[GW (G₀W₀@PBE)] cubic BaTiO3 [Pm-3m, #221], starting from the Pm-3m structure: calculated band-gap energy = 3.03 eV; vs experiment: band gap 3.41 eV (thermal gap from high-temperature equilibrium conductivity (above 600 C), conductivity minimum vs PO2)
[PBE] tetragonal chromium bromide CrBr2 [P4_2/mnm, #136]: calculated band-gap energy = 0.00 eV
[HSE06@PBE] tetragonal SnGeSi14 [P-42m, #111], (001) plane strained biaxially by -0.8%: calculated band-gap energy = 0.82 eV
[PBE] trigonal hafnium titanium oxide Hf2TiO6 [P-3m1, #164]: calculated band-gap energy = 1.82 eV
[HSE03] cubic GeTe (remark: doubtful: the step to a band edge, which was taken from another method's bands, may not hold here): calculated band-gap energy = 0.29 eV; vs experiment: GeTe (R3m): optical gap 0.8 eV (crystalline, approximate absorption edge, probably Burstein-shifted above the true gap)
[PW91] orthorhombic barium titanium lead oxide Ba2TiPbO6 [Amm2, #38], (001) plane strained biaxially by +1.5%: calculated band-gap energy = 0.42 eV
[HSEsol] Sn3Ge4S7 [C2/m]: calculated band-gap energy = 0.00 eV
[PBE+D4] trigonal Cd2SSe [P3m1, #156]: calculated band-gap energy = 0.60 eV
[r2SCAN] trigonal Co3Ag2Cu intermetallic [P3m1, #156]: calculated band-gap energy = 0.00 eV
[HSE06@PBE] vacancy-ordered double perovskite Rb2SnCl6: calculated band-gap energy = 3.83 eV; vs experiment: optical gap 4.42 eV (powder, diffuse reflectance)
[GW (G₀W₀@PBE)] zinc-blende SiGe [F-43m, #216], (001) plane strained biaxially by -0.75%: calculated band-gap energy = 0.97 eV; vs experiment: Si0.5Ge0.5 (alloy, amorphous): optical gap 1.43 eV (film, hydrogenated a-Si,Ge:H, about 50 at.% Ge, magnetron sputtered, Tauc plot)
[PBE] monoclinic WTa2Ge2Si4 [C2, #5]: calculated band-gap energy = 0.00 eV
[GFN1-xTB (tight binding)] Ge8SiC [Imm2], +1.12% shear strain between [100] and [010]: calculated band-gap energy = 0.00 eV
[PBE] δ-TiN, under +4.5% shear between [001] and [110]: calculated band-gap energy = 0.00 eV; vs experiment: unstrained TiN (rock-salt (B1), Fm-3m): band gap 0 eV (a metal, no gap)
[HSE06@PBE] orthorhombic Sb2Se3 [Pnma, #62], (100) plane strained biaxially by -1.5% (remark: doubtful): calculated band-gap energy = 1.13 eV; vs experiment: unstrained Sb2Se3 (orthorhombic, Pnma): band gap 1.2 eV (0 K, approximate)
[LDA] tetragonal lead zirconium titanium oxide Pb2ZrTiO6 [P4/mmm, #123]: calculated band-gap energy = 2.21 eV